| crystal | symmetry | system | lab value | functional | volume [Å³/atom] |
|---|---|---|---|---|---|
| orthorhombic Mn$_2$InB$_2$ | Cmmm, No. 65 | - | - | PBEsol | 10 |
| tetragonal Ti$_5$C$_2$N$_3$ | I4/mmm, No. 139 | +0.5% biaxial strain in the (110) plane | - | PBE | 10 |
| cuprite cuprous oxide | - | +1.6% biaxial strain in the (001) plane | unstrained Cu2O (Pn-3m): volume = 12.96 Å³/atom (diffraction) | PBEsol | 13 |
| rock-salt barium oxide | - | at 2 GPa | - | rigid-ion Morse (force field) | 20 |
| NiAs-type molybdenum mononitride | P6$_3$/mmc, No. 194 | -1% biaxial strain in the (0001) plane | unstrained MoN (P63mc): volume = 10.01 Å³/atom (diffraction) | PBEsol | 10 |
| monoclinic ordered WS$_{0.25}$Se$_{1.75}$ | Cm, No. 8 | - | - | PBE+D3(BJ) | 20 |
| WMo2VSe8 | P-6m2 | +0.5% biaxial strain in the (0001) plane | - | PBE+D3(BJ) | 20 |
| cubic titanium disilicide | Fm$\bar{3}$m, No. 225 | - | TiSi2 (Fddd): volume = 14.14 Å³/atom (diffraction) | r2SCAN | 17 |
| tetragonal ordered Ge$_{0.75}$Si$_{0.25}$ | P$\bar{4}$m2, No. 115 | - | - | PBE | 23 |
| Sc2GeHfO7 | Cm | - | - | revTPSS | 14 |
| Pb3Hf3N8 | Imm2 | - | - | PET-OMAD-S (machine-learned potential) | 14 |
| cubic tungsten disulfide | Fd$\bar{3}$m, No. 227 | - | WS2 (R3m): volume = 17.74 Å³/atom (diffraction) | PBEsol | 17 |